Computed values

- Ba3Er2P4S16 [Pbcn]: r2SCANh volume 25.1 Å³ per atom; vs observed: volume = 24.56 Å³/atom (293 K, diffraction)
- euclase (BeAlSiO4(OH)): PBE volume 8.9 Å³ per atom; vs observed: volume = 8.67 Å³/atom (diffraction)
- Hf3Ge2 [P4/mbm, tetragonal]: PBEsol volume 18.3 Å³ per atom
- neodymium gallate [Pnma, orthorhombic]: revPBE+D3 volume 11.8 Å³ per atom; vs observed: volume = 11.44 Å³/atom (diffraction)
- TiMn2 [P63/mmc]: MACE-MPA-0 (a learned potential that was trained on PBE), at its own relaxed structure and not DFT's volume 12.7 Å³ per atom; vs observed: volume = 13.38 Å³/atom (diffraction)
- Nd3Ga3Ge2O10S3 [P-62c, hexagonal]: BLYP volume 16.5 Å³ per atom
- brucite Mg(OH)2 [P-3m1]: r2SCAN+rVV10 volume 7.8 Å³ per atom; vs observed: volume = 8.20 Å³/atom (diffraction)
- AgTaO3 [R3c]: PBE volume 12.5 Å³ per atom; vs observed: volume = 12.10 Å³/atom (diffraction)
- Sr2(VO)3(SeO3)5 [Pnma, orthorhombic]: PBE+D3 volume 14.5 Å³ per atom; vs observed: volume = 14.57 Å³/atom (293 K, diffraction)
- indium antimonide-I: revPBE+D3 volume 34.6 Å³ per atom; vs observed: volume = 33.85 Å³/atom (diffraction)
- wolframite-type manganese tungstate: HSEsol volume 11.3 Å³ per atom; vs observed: volume = 11.53 Å³/atom (diffraction)
- antifluorite potassium oxide: vdW-DF3-opt2 volume 21.4 Å³ per atom; vs observed: volume = 22.22 Å³/atom (diffraction)